First-principles data

DFT (r2SCAN) gives Zn₂SrGe₂ (space group I4/mmm, tetragonal) an atomic volume of 20 Å³ per atom.
DFT (r2SCAN) gives Sb₄O₅ (space group Imm2, orthorhombic) an atomic volume of 21 Å³ per atom.
DFT (r2SCAN) predicts that KInC₂O₆ (space group Pbcn, orthorhombic) has an atomic volume of 13 Å³ per atom.
DFT (r2SCAN) gives SnLiF₃ (space group P4mm, tetragonal) an atomic volume of 13 Å³ per atom.
DFT (r2SCAN) predicts that Pd₂SrH₂ (space group P6/mmm, hexagonal) has an atomic volume of 14 Å³ per atom.
DFT (r2SCAN) predicts that CaAuBi (space group F-43m) has an atomic volume of 27 Å³ per atom. In experiments on it, the volume is 26.80 Å³/atom (diffraction).
optB86b-vdW predicts that Bi₂Ca₄Te₃Br₂ (space group P3̄m1, trigonal) has an atomic volume of 34 Å³ per atom.
DFT (r2SCAN) predicts that CdCu₄Yb (space group F4̄3m, cubic) has an atomic volume of 15 Å³ per atom. As measured, it has a volume of 15.11 Å³/atom (diffraction).
DFT (r2SCAN) predicts that Dy3InN (space group Pm-3m) has an atomic volume of 22 Å³ per atom. Experiment gives it a volume of 21.92 Å³/atom (diffraction).
DFT (r2SCAN) gives ordered Rb₀.₅Na₀.₅IO₃ (space group Pc, monoclinic) an atomic volume of 18 Å³ per atom.
DFT (r2SCAN) gives ordered Na₀.₅Li₀.₅TaN₂ (space group R3̄m, rhombohedral) an atomic volume of 11 Å³ per atom.
r2SCAN+rVV10 gives ordered K₀.₇₅Na₁.₂₅TiO₃ (space group P1, triclinic) an atomic volume of 14 Å³ per atom.
r2SCAN+rVV10 predicts that MoAuKO₄ (space group Cmcm, orthorhombic) has an atomic volume of 19 Å³ per atom.
DFT (r2SCAN) predicts that Cu₃K₃P₂ (space group R3̄m, rhombohedral) has an atomic volume of 23 Å³ per atom. When it is measured, the volume is 23.53 Å³/atom (diffraction).
DFT (r2SCAN) gives ThCoSi2 (space group Cmcm) an atomic volume of 17 Å³ per atom.
hybrid DFT (HSE06) gives Li2Cd2GePo5 (space group C2) an atomic volume of 35 Å³ per atom.